At the SevenNet-l3i5+D3(BJ) (machine-learned potential) level, Sr2Na2CS (P-6) shows a volume of 21.1 Å³ per atom.

According to PET-OMAD-S (machine-learned potential), Cd2SeTe (R3m) ((0001) biaxial strain, ε = +2%) has a volume of 31.8 Å³ per atom.

At the DFT-LDA level, AlV (P-6m2) (+1.5% biaxial strain in the (0001) plane) shows a volume of 14.0 Å³ per atom.

According to r²SCAN, Bi4Mn2MgCa (Pmm2) (at p = 6 GPa) has a volume of 24.1 Å³ per atom.

According to GGA-PBEsol, Cu5In3O4 (Cm) (at p = 6 GPa) has a volume of 14.5 Å³ per atom.

According to GGA-PBE, Mg2Zn3O5 (R3m) (at 6 GPa) has a volume of 11.8 Å³ per atom.

According to GGA-PBEsol, B2 MgSc (Pm-3m) (started as CsCl type) has a volume of 22.6 Å³ per atom.

At the GGA-PBEsol level, SnCdCu2O4 (P-3m1) (-1% axial strain in the [1-100] direction) shows a volume of 14.4 Å³ per atom.

According to PET-OMAD-S (machine-learned potential), GeSiO4 (Cmmm) ((100) biaxial strain, ε = -1%) has a volume of 8.5 Å³ per atom.

At the PET-OMat-S+D3(BJ) (machine-learned potential) level, zinc-blende GaSb (F-43m) (+0.75% biaxial strain in the (110) plane) shows a volume of 29.1 Å³ per atom.

At the rev-vdW-DF2 level, TiGeO4 (P2_1/c) (-1.5% axial strain in the [100] direction) shows a volume of 10.2 Å³ per atom.

At the PBEsol+D3(BJ) level, HgMgS2 (P-4m2) shows a volume of 23.3 Å³ per atom.

According to PET-MAD-S 1.6 (machine-learned potential), Ga2Al3As5 (I-4m2) (at 6 GPa) has a volume of 21.2 Å³ per atom.

According to LAK, rock-salt ZrN (Fm-3m) has a volume of 12.4 Å³ per atom. In experiments on it, the volume is 11.99 Å³/atom (diffraction).

According to vdW-DF, Sn2Si (Imma) (+0.5% axial strain in the [010] direction) has a volume of 32.7 Å³ per atom.

At the GGA-PBE level, rutile MoO2 (P42/mnm) (at 5 GPa, started as Pnnm) shows a volume of 11.4 Å³ per atom. Experiment gives MoO2 (P42/mnm) at ambient pressure a volume of 11.02 Å³/atom (diffraction).